Computed values

Sc2GaN3 (P-3m1), -1.5% biaxial strain in the (0001) plane by MACE-MPA-0 (machine-learned potential) (remark: without LO-TO splitting) → highest Γ-point phonon frequency 641 cm-1
NbBaSb2 (I4/mmm, #139) by SevenNet-l3i5 (machine-learned potential) (remark: without LO-TO splitting) → highest Γ-point phonon frequency 197 cm-1
Na2O (Pn-3m, #224) by PBEsol (remark: without LO-TO splitting) → highest Γ-point phonon frequency 431 cm-1
Sr3NCl3 (Pm-3m, #221) by PBEsol (remark: without LO-TO splitting) → highest Γ-point phonon frequency 240 cm-1
CoB (Cmcm, #63), -1.2% uniaxial strain along [100] by PBE (remark: without LO-TO splitting) → highest Γ-point phonon frequency 673 cm-1
Sn2SbTaO6 (I4/m, #87) by PBE (remark: without LO-TO splitting) → highest Γ-point phonon frequency 730 cm-1
Sn2Zn2P3As (C2, #5) by PET-MAD-S 1.6 (machine-learned potential) (remark: without LO-TO splitting) → highest Γ-point phonon frequency 332 cm-1
Li3PS4 (I-42m, #121), -1% uniaxial strain along [110] by PET-OMat-S (machine-learned potential) (remark: without LO-TO splitting) → highest Γ-point phonon frequency 520 cm-1
BaPbPI (Pmm2) by PBE (remark: without LO-TO splitting) → highest Γ-point phonon frequency 248 cm-1
tetragonal rutile SnO2, -1% biaxial strain in the (110) plane by SevenNet-0 (machine-learned potential) (remark: without LO-TO splitting) → highest Γ-point phonon frequency 722 cm-1; vs experimental value: unstrained SnO2 (P42/mnm): highest zone-centre phonon 781 cm⁻¹ (Raman)
ordered Sn0.5Si0.5O2 (F-43m, #216) by PBEsol (remark: without LO-TO splitting) → highest Γ-point phonon frequency 1080 cm-1
ZB InP by PET-OMat-S (machine-learned potential) (remark: without LO-TO splitting) → highest Γ-point phonon frequency 283 cm-1; vs experimental value: highest zone-centre phonon 306.9 cm⁻¹ (zinc blende (B3), confocal micro-Raman)
Ga2AlAs3 (Cm) by GFN1-xTB (tight binding) (remark: without LO-TO splitting) → highest Γ-point phonon frequency 337 cm-1
Sn2N (I41/amd, #141) by PBE+D3(BJ) (remark: without LO-TO splitting) → highest Γ-point phonon frequency 372 cm-1
Ti2ZrN3 (P-3m1, #164), at 7.5 GPa by PBEsol (remark: without LO-TO splitting) → highest Γ-point phonon frequency 614 cm-1
rock-salt TiN (Fm-3m, #225), +1.5% biaxial strain in the (001) plane by GFN1-xTB (tight binding) (remark: without LO-TO splitting) → highest Γ-point phonon frequency 315 cm-1
B2 CoAl (Pm-3m), +0.5% biaxial strain in the (110) plane by PET-MAD-S 1.6 (machine-learned potential) (remark: without LO-TO splitting) → highest Γ-point phonon frequency 354 cm-1
Li3AlH6 (R-3), +3% uniaxial strain along [0001] by PBEsol (remark: without LO-TO splitting) → highest Γ-point phonon frequency 1611 cm-1; vs experimental value: unstrained Li3AlH6 (R-3): highest zone-centre phonon 1604 cm⁻¹ (Raman)
InRhK (F-43m, #216) by SevenNet-0 (machine-learned potential) (remark: without LO-TO splitting) → highest Γ-point phonon frequency 160 cm-1
LaYO3 (P3m1), +1.5% uniaxial strain along [0001], other dimensions held by PBEsol (remark: without LO-TO splitting) → highest Γ-point phonon frequency 487 cm-1
Ti5RhAl10 (P4mm) by PET-OMat-S (machine-learned potential) (remark: without LO-TO splitting) → highest Γ-point phonon frequency 358 cm-1
NaCl-type CdS, +4.5% biaxial strain in the (001) plane by PBEsol (remark: without LO-TO splitting) → highest Γ-point phonon frequency 213 cm-1; vs experimental value: CdS (F-43m): highest zone-centre phonon 246 cm⁻¹ (film, 4.1 nm, 100 K, in situ resonant Raman)
Cs2S3 (Cmc21, #36), -1% biaxial strain in the (010) plane by PBEsol (remark: without LO-TO splitting) → highest Γ-point phonon frequency 460 cm-1
L12 PtNi3 (Pm-3m) by EAM (force field) (remark: without LO-TO splitting) → highest Γ-point phonon frequency 287 cm-1